B$_{7}$P$_{2}$Bi$_{3}$Sb$_{2}$ in R3m, rhombohedral, under 2.5 GPa by SevenNet-l3i5 (machine-learned potential) => mean atomic volume 17.0 A^3/atom
ZnGa4P4S in R3m by DFT (r2SCAN) => mean atomic volume 20.2 A^3/atom
C$_{2}$ClNO in P$\bar{1}$, triclinic, under 1.5 GPa by HSE06+D3(BJ) => mean atomic volume 15.7 A^3/atom
V$_{2}$MoN$_{3}$ in R32, rhombohedral by DFT-PBEsol => mean atomic volume 8.9 A^3/atom
Cr$_{2}$Co in Fd$\bar{3}$m, cubic by DFT (r2SCAN) => mean atomic volume 11.1 A^3/atom
Li$_{2}$ZnSnSeTe$_{3}$ in Cm, monoclinic by hybrid DFT (HSE06) => mean atomic volume 29.4 A^3/atom
BaTiV$_{2}$O$_{8}$ in P$\bar{3}$m1, trigonal by DFT (r2SCAN) => mean atomic volume 15.6 A^3/atom
Ti$_{2}$Pt$_{3}$ in C2/m, monoclinic by HSEsol => mean atomic volume 14.9 A^3/atom
Y$_{2}$LuGaO in P4/mmm, tetragonal, under 15 GPa by MACE-MPA-0 (machine-learned potential) => mean atomic volume 18.0 A^3/atom
Sc$_{2}$Co$_{3}$Ga in R$\bar{3}$m, rhombohedral, -1% [1$\bar{1}$00] uniaxial strain by DFT (LDA) => mean atomic volume 13.1 A^3/atom
Mo$_{2}$Ru$_{3}$Al in Cmmm, orthorhombic by hybrid DFT (HSE06) => mean atomic volume 14.0 A^3/atom
W (tungsten) in Pm$\bar{3}$n, cubic by DFT (r2SCAN) => mean atomic volume 16.1 A^3/atom [expt.: volume 16.42 Å³/atom (diffraction)]